When Hg8O5Br2 in P1 is calculated with r2SCAN+rVV10, the formation energy is -0.36 eV per atom.

When H2SiO in I41 is calculated with r2SCAN+D4, the density is 1.51 g/cm³ and the energy above competing phases is 68 meV/atom.

When NiMnS2 in I-42d is calculated with DFT-r2SCAN, the theoretical band gap is 0.00 eV.

We ran DFT-PBE on vacancy-ordered double perovskite Cs2TeI6 and found that its formation energy is -0.83 eV per atom.

We ran DFT-r2SCAN on FeCo4Al3 in Im-3m and found that its magnetic moment is 0.62 μB per atom.

We ran DFT-r2SCAN on La2SiO4(CN2) in P21/c and found that its theoretical band gap is 4.31 eV.

When NaF2 in Immm is calculated with r2SCAN+rVV10, the volume is 13.6 Å³ per atom.

When YFeCo4 in Cmmm is calculated with DFT-r2SCAN, the formation energy is -0.09 eV per atom.

When K2Cu4S3 in P63/mcm is calculated with r2SCAN+rVV10, the magnetic moment is 0.00 μB per atom.

We ran DFT-PBE on ThOF2 in P63/mmc and found that its theoretical band gap is 4.94 eV.

When CuGeO3 in P4/m is calculated with DFT-r2SCAN, the volume is 15.6 Å³ per atom. When CuGeO3 (Pmma) is measured, the volume is 11.98 Å³/atom (diffraction).

We ran r2SCAN+D4 on (C2H8N)2(Br2)Br2 in C2/m and found that its formation energy is -0.30 eV per atom.

We ran r2SCAN+D4 on HfMo2O8 in P-3m1 and found that its formation energy is -2.57 eV per atom.

When V2OBr2 in I4/mmm is calculated with r2SCAN+U, the density is 4.31 g/cm³ and the energy above competing phases is 189 meV/atom.

We ran r2SCAN+rVV10 on LuGaBr in P-3m1 and found that its exfoliation energy is 14.3 meV/Å², its depth of a free layer's highest filled level below the vacuum's is 4.12 eV, its net moment of a free layer is 0 μB per nm², its theoretical excess of a free layer's least direct gap over its band gap is 1.21 eV and its theoretical excess of a free layer's band gap over the crystal's is 0.08 eV.

We ran r2SCAN+U on NaTiCl5 in P1 (spin polarization neglected) and found that its formation energy is -1.80 eV per atom.

We ran DFT-PBE on NaLuTe2 in R-3m and found that its density is 6.04 g/cm³, its energy above competing phases is -85 meV/atom and its cohesive energy is 3.78 eV/atom.

We ran DFT-HSE06 on Li2MgNiH4 in I-4 and found that its theoretical least direct gap is 2.39 eV.

We ran DFT-r2SCAN on LuPaPt2 in Amm2 and found that its volume is 21.4 Å³ per atom.

We ran r2SCAN+U on Zn2FeTaO6 in R3 and found that its theoretical least direct gap is 2.78 eV.

When TaI3Br in Cm is calculated with evGW0 from r2SCAN, the least direct gap by evGW0 is 1.92 eV.

When RbBiO2 in R-3m is calculated with DFT-r2SCAN, the magnetic moment is 0.00 μB per atom.

We ran r2SCAN+D4 on AuTeI in P21/c and found that its magnetic moment is 0.00 μB per atom.

We ran r2SCAN+rVV10 on PdPS in Pbcn and found that its formation energy is -0.51 eV per atom.